MACE-MPA-0+D3(BJ) (machine-learned potential) predicts that WZnO4 [#13] has a volume of 11.4 Å³/atom. Experimentally, it has a volume of 11.03 Å³/atom (diffraction).
r2SCAN meta-GGA predicts that AgBa2As [#160] has a density of 4.748 g/cm³, a mean distance to the nearest neighbour of 3.328 Å, a lattice constant a of 4.755 Å, a lattice constant c of 24.51 Å and a mean distance from the As site to its 6 nearest neighbours of 3.247 Å.
MACE-MPA-0 (machine-learned potential) predicts that MgRuSi2O6 [C2/m] (remark: without LO-TO splitting) has a highest zone-center phonon frequency of 959 cm-1.
HSE12 gives Ni2Te [#63] (+1% equibiaxial strain in (010)) a density of states within about 0.2 eV of the Fermi level of 0.387 states/eV per atom.
SCAN predicts that Al5N4Sb [#119] has a density of states within about 0.2 eV of the Fermi level of 0.211 states/eV per atom.
LDA+SOC gives InAuLaSr [#216] a density of states within about 0.2 eV of the Fermi level of 0.791 states/eV per atom and a mean Fermi velocity of 4.001 10⁵ m/s.
vdW-DF-cx gives La2Sb [P4/nmm] (remark: doubtful: it includes the strain energy of another functional's geometry) a formation energy of -0.88 eV/atom. In the lab, La2Sb (I4/mmm) shows a formation enthalpy of -293.8 kJ/mol (300 K, direct-reaction isoperibol calorimetry).
rev-vdW-DF2 gives InPd [#62] a density of states within about 0.2 eV of the Fermi level of 0.429 states/eV per atom.
r2SCAN+rVV10 gives rock-salt PbSe [Fm-3m] (+1% biaxial strain in the (110) plane, other dimensions held) (remark: without LO-TO splitting) a highest zone-center phonon frequency of 37 cm-1. Experimentally, unstrained PbSe (Fm-3m) has a zone-centre TO phonon of 44 cm⁻¹ (300 K).
HSE06 hybrid DFT gives Hf2Zn2Sn [Cmmm] (remark: without LO-TO splitting) a highest zone-center phonon frequency of 249 cm-1.
MACE-MPA-0+D3(BJ) (machine-learned potential) gives InSbS4 [P2/m] (-1.5% uniaxial strain along [010]) (remark: doubtful: it relaxed to a cell whose proportions differ from the given one's by over 8%) a volume of 21.6 Å³/atom.
DD-r2SCANH gives AlZnBO4 [#82] (P = 8 GPa) a computed smallest direct gap of 8.631 eV.
GGA-PBEsol gives Mg4P6Sb12S [#217] a volume of 31.8 Å³/atom.
GGA-PBEsol predicts that BaGeAs2O8 [#12] ((001) in-plane biaxial strain of -3%, no out-of-plane cell relaxation) has a lowest optical phonon at the zone centre (negative if imaginary) of 70.40 cm⁻¹, a mean electronic relative permittivity of 3.446 and a long-wavelength refractive index (mean over directions) of 1.856.
DFT-LDA gives ZnCd2BeSe4 [#160] a hole mass (harmonic mean over directions) of 0.224 m_e.
GGA-PBEsol predicts that Cu2AlTi [#129] has a volume of 13.4 Å³/atom. In the lab, Cu2AlTi (Fm-3m) shows a volume of 13.66 Å³/atom (diffraction).
PET-OMat-S (machine-learned potential) predicts that Ag5Pt [#187] (remark: without LO-TO splitting) has a highest zone-center phonon frequency of 166 cm-1.
r2SCAN meta-GGA gives Ga2SiS [#122] a lattice constant a of 5.536 Å, a lattice constant c of 11.24 Å, a density of 3.850 g/cm³, a mean distance to the nearest neighbour of 2.392 Å, a shortest distance from S to its first shell of neighbours of 2.444 Å and a longest distance from S to its first shell of neighbours of 2.444 Å.
GGA-PBEsol gives SiS2 [#154] (P = 4.5 GPa) a volume of 18.9 Å³/atom. Experimentally, SiS2 (I-42d) at ambient pressure has a volume of 21.34 Å³/atom (diffraction).
GGA-PBEsol gives In2CrY6N3 [#12] a formation energy of -0.91 eV/atom.
r2SCAN meta-GGA gives ZrMgBaSe4 [#125] (+2.4% equibiaxial strain in (001)) a computed band gap of 2.85 eV.
HSE06 hybrid DFT gives Na4Be4AsP3 [Imm2] a hole mass (harmonic mean over directions) of 0.386 m_e, a shear modulus (Hill average) of 40.22 GPa, a Young's modulus (Hill average) of 96.20 GPa, a highest zone-centre vibration of the computed cell of 677.7 cm⁻¹, an energy of mixing from NaBeP and NaBeAs in the P63/mmc structure of 3.560 meV/atom and a Poisson's ratio (Hill average) of 0.196.
TM gives Pd3Se2 [R32] a density of states within about 0.4 eV of the Fermi level of 0.382 states/eV per atom.
GGA-PBEsol predicts that WLaBaNaO6 [#216] has a formation energy of -2.69 eV/atom.